formula; space group; case; functional; remark; result; experimental value
FeC2N2S2; C2/m; -; PBEsol; -; "average DOS within approximately ±0.2 eV of the Fermi level 0.476 states/eV per atom; spin polarization near the Fermi level -88.74 %; maximum site-projected spin moment 3.274 μB"; ordered moment 4.95 μB (for Fe, 10 K, neutron powder diffraction)
InGaSeTe; -; atomically thin sheet; HSE06; doubtful; CBM depth below vacuum 4.1 eV; -